| Compound | Space group | observed | Theory | Average volume per atom [Å³/atom] |
|---|---|---|---|---|
| YMnCo4 | F-43m | - | DFT-r2SCAN | 14.0 |
| Ba2NI | R-3m | - | r2SCAN+rVV10 | 31.3 |
| ZrFe6Sn6 | P6/mmm | - | DFT-PBE | 17.1 |
| vanadium(IV) oxide | C2/m | VO2 (P21/c): volume = 9.84 Å³/atom (diffraction) | DFT-r2SCAN | 12.0 |